r2SCAN+U run on MoTa2O6 [C2/m] finished: net magnetic moment μ = 0.00 μ_B/atom
DFT-r2SCAN run on ZnAl2 [P-3m1] finished: atomic volume = 15.5 Å3/atom
DFT-r2SCAN run on Cr3O5 [Cmcm], (1-10) surface plane finished: r2SCAN E_ads(H2O, molecular) = -1.09 eV
r2SCAN+rVV10 run on Li3IrPd4Cd4In4 [P4/mmm], (114) surface finished: surface energy γ = 1.18 J m-2
DFT-r2SCAN run on MgTiN2 [R-3m], (10-14) surface finished: surface energy γ = 1.21 J m-2
the study of a defect (r2SCAN, against HSE06's band edges, with one trapped carrier's self-interaction removed) run on Nb4TaCu15S20 [P-4], Zr_{Nb} finished: E_form (mid-gap Fermi level, growth conditions favoring the defect) = 0.70 eV
DFT-r2SCAN run on RhNi2V5 [P-4m2] finished: crystal density = 7.86 g/cm³, E_compound − E_competing phases = 28 meV per atom, cohesive energy Ec = 5.02 eV/atom, DOS at the Fermi level = 0.87 per eV per atom
r2SCAN+rVV10 run on Sn2TlMg2As5 [P1], (100) surface plane finished: surface energy γ = 0.75 J m-2
DFT-r2SCAN run on Al2NiMn [R-3m] (remark: the magnetic order is undecided) finished: net magnetic moment μ = 0.00 μ_B/atom; vs observed: Ni0.5Mn0.5Al (alloy, Pm-3m): saturation moment per atom 0.385 μB (4 K, vibrating sample magnetometry)
r2SCANh run on calcite-type indium(III) borate, neutral v_{O} finished: change in total cell magnetization due to one vacancy = 0.00 Bohr magnetons
r2SCAN+rVV10 run on BiAl4Sb3 [P-43m] finished: calculated band-gap energy = 1.10 eV
r2SCAN+rVV10 run on HgZnGa3As3Se2 [R3m] finished: formation energy = -0.46 eV/atom
the study of a defect (r2SCAN, against HSE06's band edges) run on double perovskite MgLa2GeO6, Ru_{i} finished: E_form (mid-gap Fermi level, growth conditions favoring the defect) = 6.32 eV, formation energy of interstitial Ru at mid-gap, referenced to elemental Ru = 6.32 eV
r2SCAN+U run on dinickel orthosilicate [Imma] finished: crystal density = 5.21 g/cm³, E_compound − E_competing phases = -5 meV per atom; vs observed: Ni2SiO4 (olivine, Pnma): density 4.921 g/cm³ (X-ray cell)
DFT-r2SCAN run on Sn2HfO6 [Pmma] finished: shear modulus = 101 GPa, elastic modulus (E) = 262 GPa
r2SCAN+U, at the excited state's structure run on Sr3(BO3)2 [R-3c] finished: depth of the Ce³⁺ 5d level below the conduction band minimum = 1.17 eV